Simulation summary

formula, symmetry, case, method, remark, result, expt.
CTe2 (carbon ditelluride), "P4_2/mnm, #136", -, rev-vdW-DF2, -, V/N 35 Å³ per atom, -
BiAgSr2, "Fm-3m, #225", -, N12, without LO-TO splitting, highest Γ-point phonon frequency 118 cm⁻¹, -
NiSr2O2ClI, "I4mm, #107", -, PET-OMat-S (machine-learned potential), doubtful: it relaxed to a cell whose proportions differ from the given one's by over 8%, elastic tensor component C44 6.07 GPa; Poisson's ratio (Voigt–Reuss–Hill average) 0.268, -
MnCdBaO4, "Fmm2, #42", -, DFT (PBEsol), doubtful: it relaxed to a cell whose proportions differ from the given one's by over 8%, V/N 13 Å³ per atom, -
Pb2Sn4STe5, "P3m1, #156", uniaxial [11-20] strain of +3%, HSE06 hybrid DFT, -, length of lattice vector a 4.542 angstrom; c-axis lattice parameter 21.55 angstrom; density 6.675 g/cc; average nearest-neighbor distance 2.986 angstrom; smallest first-neighbour distance of sulfur 2.635 angstrom; d_max from S to its first coordination shell 3.281 angstrom, -
Co4P6N12S, "I-43m, #217", -, GW (G0W0@r²SCAN), not the ground state, computed energy band gap 3.2 eV, -
MnRbCsCl4Br2, "I-4m2, #119", -, HSE06 hybrid DFT, -, formation energy from the elements -1.4 eV atom⁻¹, -
AgCu2Zn, "P4/mmm, #123", -, HSE06 hybrid DFT, -, V/N 14 Å³ per atom, -
PbV2O6 (lead metavanadate), "Pmma, #51", -, HSE06 hybrid DFT, -, "computed direct gap E_g,dir 1.450 eV", PbV2O6 (Pnma): band gap 2.6 eV
CuMnSc2C, "P4/mmm, #123", -, DFT (PBEsol), not the ground state, Hill Young's modulus E_H 172.0 GPa; elastic tensor component C11 267.8 GPa; elastic tensor component C12 26.36 GPa; elastic tensor component C13 43.88 GPa; elastic tensor component C33 242.3 GPa; elastic tensor component C44 50.90 GPa, -
ordered YTe0.5S0.5, "P6_3/mmc, #194", -, DFT-LDA, -, formation energy from the elements -1.9 eV atom⁻¹, -
SnZr4C2Se, "P-6m2, #187", -0.75% (0001) biaxial strain, HSE03, -, computed energy band gap 0.0 eV, -
SiH4 (silane), "I-43m, #217", -, HSE06+D3, -, computed energy band gap 8.3 eV, -
C4H8N10O8, P-1, -, r²SCAN+D3(BJ), -, d_max from H to its first coordination shell 1.035 angstrom, -
Co2NiAl4, R-3m, -, r2SCAN meta-GGA, -, density of states within about 0.2 eV of the Fermi energy 0.411 states/eV per atom; G_H 100.9 GPa; Hill Young's modulus E_H 249.9 GPa; elastic tensor component C11 309.1 GPa; elastic tensor component C12 97.00 GPa; elastic tensor component C13 86.47 GPa, -
RuCoCaSiGe, "P4mm, #99", -, DFT (PBEsol), -, density of states within about 0.4 eV of the Fermi energy 0.656 states/eV per atom, -